Calculated properties

| compound | space group | case | method | remark | result | measured |
|---|---|---|---|---|---|---|
| MnPS3 | C2/m | (001) in-plane biaxial strain of +3% | LDA | - | largest spin moment on one atom 4.050 μB | unstrained MnPS3 (C2/m): ordered moment 4.43 μB (for Mn, by neutron diffraction) |
| MoVS2Se2 | P3m1 | - | PBE+D3(BJ) | - | largest spin moment on one atom 0.730 μB | - |
| Rb2CuCl4 | Cmce | (001) in-plane biaxial strain of +1% | GGA-PBEsol | - | largest spin moment on one atom 0.475 μB; energy relative to the unstrained cell 0.505 meV/atom; mean in-plane stress, positive in tension 0.376 GPa | - |
| NaFeS2O8 | P-3m1 | - | r²SCAN | - | largest spin moment on one atom 4.200 μB | - |
| CrGeTe3 | - | sheet, -1.2% in-plane biaxial strain | GGA-PBEsol | - | largest spin moment on one atom 2.979 μB; energy relative to the unstrained cell 2.963 meV/atom; mean in-plane stress, positive in tension -0.970 N/m | - |
| Mn6Ti2C5 | R-3m | - | GGA-PBE | - | largest spin moment on one atom 1.540 μB | - |
| FePS3 | C2/m | - | HSE06 | not the ground state | largest spin moment on one atom 3.512 μB | ordered moment 4.52 μB (monoclinic layered, single crystal, for Fe, 2 K, single-crystal neutron diffraction) |
| BaCaV2O6 | P4/mmm | on the lattice of SrCaV2O6 | GGA-PBE | doubtful | largest spin moment on one atom 0.335 μB | - |
| Mn3As4O6F6 | I-43m | - | PBE+U | - | largest spin moment on one atom 4.660 μB | - |
| MnTe | P63/mmc | at 2 GPa | HSEsol | - | largest spin moment on one atom 4.236 μB | MnTe (NiAs type, P63/mmc) at ambient pressure: ordered moment 5 μB (for Mn) |
| Ca3InMnO6 | C2/c | - | r²SCAN | - | largest spin moment on one atom 3.670 μB | - |
| rutile NiF2 | P42/mnm | - | LDA+U | - | largest spin moment on one atom 1.794 μB | ordered moment 1.99 μB (rutile, powder, for Ni, neutron diffraction) |
| Mn6SnGeC2 | P4/mmm | - | LDA | - | largest spin moment on one atom 1.078 μB | - |
| KNb2VO7 | Pmc21 | - | PBE+U | - | largest spin moment on one atom 1.940 μB | - |
| CrAsP4 | Pna21 | - | GGA-PBE | - | largest spin moment on one atom 0.700 μB | - |
| CoNiF4 | Cmmm | +3.6% biaxial strain in the (001) plane, other dimensions held | LDA+U | - | largest spin moment on one atom 2.712 μB; energy relative to the unstrained cell -67.22 meV/atom; mean in-plane stress, positive in tension 8.135 GPa | - |